DFT results

Compound; Space group; System; Method; Remark; Result; observed
GeTeO4; Cmmm; -; PBE; -; "crystallographic density D_x 5.962 g/cc; ⟨d_NN⟩ 1.983 angstrom; lattice parameter along the a axis 6.817 angstrom; b-axis length 6.883 angstrom; c-axis lattice parameter 3.137 angstrom; avg. NN distance at the Ge site (6 neighbors) 1.965 angstrom"; -
HfZrSe3S3; Pm; -; vdW-DF-cx; -; calculated lowest direct band-gap energy E_dir 0.327 eV; -
ordered Sn0.2Si0.8C; I-4m2; +0.75% biaxial strain in the (100) plane; PBE; -; volume per atom 12 Å^3/atom; -
NaLiGa2Se4; C2221; +1% uniaxial strain along [010]; PBEsol; -; "lattice parameter along the a axis 9.204 angstrom; b-axis length 9.746 angstrom; c-axis lattice parameter 9.132 angstrom; crystallographic density D_x 3.935 g/cc; ⟨d_NN⟩ 2.463 angstrom; minimum first-shell distance around Li 2.555 angstrom"; -
Ga3Al2InN3P3; P31m; -; PBE; -; "C44 47.15 GPa; Poisson's ratio (Voigt–Reuss–Hill average) 0.277; H_V (empirical estimate) 8.229 GPa; polycrystalline P-wave velocity 6.370 km/s; aggregate shear-wave velocity V_S 3.539 km/s; θ_D from elastic constants 462.7 K"; -
SnO2; C2/c; -; rigid-ion Morse (force field); -; volume per atom 17 Å^3/atom; SnO2 (P42/mnm): volume 11.92 Å³/atom (diffraction)
RbCa4AsO3; P-6m2; -; r2SCAN; -; volume per atom 24 Å^3/atom; -
Ga2Al2PAs3; Cm; +2% uniaxial strain along [100], other dimensions held; r2SCAN; -; "hole effective mass (harmonic mean over directions) 0.211 mₑ; elastic strain energy 4.147 meV per atom; axial stress under uniaxial loading (tensile positive) 3.068 GPa"; -
LaB6; Pm-3m; at 2.5 GPa; PBEsol; -; lowest optical phonon frequency at Γ (imaginary shown as negative) 191.4 cm⁻¹; -
GaAlAsSb; P3m1; +3.6% uniaxial strain along [1-100]; r2SCAN; -; volume per atom 27 Å^3/atom; -
ZrCo6Si6; P6/mmm; -; GFN1-xTB (tight binding); without LO-TO splitting; top zone-centre optical mode 548 cm⁻¹; -
B2 CoAl; -; +4.5% uniaxial strain along [111]; EAM (force field); -; lowest optical phonon frequency at Γ (imaginary shown as negative) 294.5 cm⁻¹; -
cubic BaF2; Fm-3m; -2% biaxial strain in the (110) plane; PW91; -; volume per atom 20 Å^3/atom; unstrained BaF2 (Fm-3m): volume 19.86 Å³/atom (diffraction)
ThCN; C2/m; -1% biaxial strain in the (100) plane; r2SCAN; -; calculated lowest direct band-gap energy E_dir 1.995 eV; -
chalcopyrite BeSnP2; -; -; HSEsol; -; calculated lowest direct band-gap energy E_dir 1.596 eV; -
rutile HfO2; -; -; PBE; -; energy difference ΔE with respect to the fluorite structure -66.10 meV per atom; -
TiSnS4; P-3m1; -1.6% biaxial strain in the (0001) plane; SevenNet-0+D3(BJ) (machine-learned potential); -; "elastic strain energy 5.230 meV per atom; avg. in-plane stress (+ = tension) -2.667 GPa"; -
Sc3BN4; Pm; at 6 GPa; RPBE; -; hole effective mass (harmonic mean over directions) 1.014 mₑ; -
ordered Hf0.5Zr0.5Si; P21/m; +0.5% biaxial strain in the (001) plane; CHGNet 0.3.0 (machine-learned potential); -; "elastic strain energy 0.354 meV per atom; avg. in-plane stress (+ = tension) 0.663 GPa"; -
Rb3Au3Sb2; R-3m; -2.25% uniaxial strain along [0001], other dimensions held; PBE; doubtful; conduction-band effective mass 0.37 mₑ; -
AlB3N4; Imm2; at 1.5 GPa; PBE+D3(BJ); -; "longest Al–X distance (X = first-shell neighbor) 1.695 angstrom; relative volume change -4.011 %"; -
hexagonal H2CdO2; -; -1% uniaxial strain along [0001]; PBE+D3(BJ); -; volume per atom 10 Å^3/atom; unstrained H2CdO2 (Cm): volume 9.85 Å³/atom (diffraction)
HfVS4; P-3m1; -; LDA; doubtful: it includes the strain energy of another functional's geometry; ΔH_f -1.3 eV per atom; -
ordered Sc0.5In0.5N; P4/mmm; -; SevenNet-0 (machine-learned potential); -; relative energy E_rel (reference: C2/m ordering) 2.905 meV per atom; -
ordered Hf0.6Zr0.4O2; R-3m; +3% biaxial strain in the (10-10) plane; PBEsol; -; strain perpendicular to the (10-10) plane -3.072 %; -
ScGe2SbTe5; P3m1; -; rev-vdW-DF2; -; "lattice parameter along the a axis 4.214 angstrom; c-axis lattice parameter 17.06 angstrom; crystallographic density D_x 6.012 g/cc; ⟨d_NN⟩ 2.931 angstrom"; -
PbFCl-type BaFI; -; -; PBEsol; -; calculated lowest direct band-gap energy E_dir 3.781 eV; -
CoNiCu; I4mm; -; MACE-MPA-0 (machine-learned potential); -; ΔH_f 0.1 eV per atom; -
ordered Si0.5Ge0.25Sn0.25; Pmm2; -; r2SCAN+rVV10; doubtful: the gap is so narrow that the bands may be crossed or inverted; calculated band-gap energy 0.1 eV; -
InGaPAs; C2; C2 order; HSE06@PBE; -; calculated band-gap energy 0.8 eV; -
γ-TiAl; -; -2% uniaxial strain along [100]; PBE; without LO-TO splitting; top zone-centre optical mode 298 cm⁻¹; -
PtAg2Ir3; P4mm; -; PET-OMat-S (machine-learned potential); -; bulk elastic modulus 192 GPa; -